Computed values

formula & space group & case & method & result & experiment \\
\hline
Li3Ba2TaN4 & C2/c & - & hybrid DFT (HSE06) & a 11.22 Å; lattice parameter b 5.643 Å; cell length c 11.03 Å; density ρ 5.782 g/cm³; average nearest-neighbor distance 2.146 Å; cell angle beta (conventional cell) 118.9 degrees & a = 11.294, b = 5.678, c = 11.35 Å (single crystal, 298 K, single-crystal X-ray diffraction, on the paper's own axes) \\
Pt2Si & I4/mmm, no. 139 & - & DFT-PBEsol & a 3.930 Å; cell length c 5.940 Å & a = 3.933, c = 5.91 Å (tetragonal) \\
IrCo2 & C2/m, no. 12 & - & DFT (r2SCAN) & a 9.330 Å; lattice parameter b 2.661 Å; cell length c 6.132 Å; density ρ 14.09 g/cm³; average nearest-neighbor distance 2.491 Å; cell angle beta (conventional cell) 106.3 degrees & - \\
TaNb2O6 & P42/mnm & - & DFT (r2SCAN) & a 4.922 Å; cell length c 8.825 Å; density ρ 7.188 g/cm³; average nearest-neighbor distance 1.996 Å; shortest nearest-neighbor distance 1.947 Å & - \\
K2SrBe2F8 & R-3m & Mg substituting for Be, 1 in 8 & hybrid DFT (HSE06) & a 5.511 Å; cell length c 20.57 Å; doped-site bond distance d_avg, averaged over the 4 nearest neighbours 1.831 Å; lattice volume change on a per-atom basis 2.695 % & - \\
NbSi2 & P3112 & Ti substituting for Nb, 1 in 9 & DFT (r2SCAN) & a 4.788 Å; cell length c 6.577 Å; doped-site bond distance d_avg, averaged over the 10 nearest neighbours 2.686 Å; lattice volume change on a per-atom basis -0.415 % & - \\
scheelite-type HfGeO4 & - & Pd substitutional on Hf, 1 out of 8 & DFT (r2SCAN) & a 4.844 Å; cell length c 10.58 Å; doped-site bond distance d_avg, averaged over the 8 nearest neighbours 2.256 Å; lattice volume change on a per-atom basis 0.147 % & - \\
CaGeO3 perovskite & Pnma, no. 62 & In substitutional on Ge, 1 out of 8 & DFT (r2SCAN) & a 5.365 Å; lattice parameter b 7.539 Å; cell length c 5.321 Å; doped-site bond distance d_avg, averaged over the 6 nearest neighbours 2.089 Å; lattice volume change on a per-atom basis 3.900 % & - \\
anti-Ruddlesden–Popper Ca4Bi2O & - & Se substitutional on Bi, 1 out of 10 & DFT (r2SCAN) & a 4.707 Å; cell length c 16.55 Å; doped-site bond distance d_avg, averaged over the 9 nearest neighbours 3.266 Å; lattice volume change on a per-atom basis -0.989 % & - \\
PtPd4MgGe & P4/mmm, no. 123 & - & DFT (r2SCAN) & a 3.984 Å; cell length c 6.961 Å; density ρ 10.79 g/cm³; average nearest-neighbor distance 2.582 Å; average distance d_avg from Mg to the 12 nearest atoms 2.815 Å & - \\
Hf3BSe3 & P21/m & - & DFT (r2SCAN) & a 7.493 Å; lattice parameter b 3.610 Å; cell length c 10.41 Å & - \\
Ca4Pt2Pd & R-3m, no. 166 & - & DFT (r2SCAN) & a 4.922 Å; cell length c 24.02 Å; density ρ 6.494 g/cm³; average nearest-neighbor distance 3.004 Å; shortest nearest-neighbor distance 2.996 Å & - \\